DFT results

- Ta3N5 [Cmcm]: r²SCAN+rVV10 enthalpy of formation -1.31 eV atom⁻¹ [experimental value: formation enthalpy -1.101 eV/atom (powder, high-temperature oxide melt drop solution calorimetry)]
- intermetallic LiCe2Os(111) surface [Fm-3m]: r²SCAN+rVV10 surface energy σ 1.11 J/m^2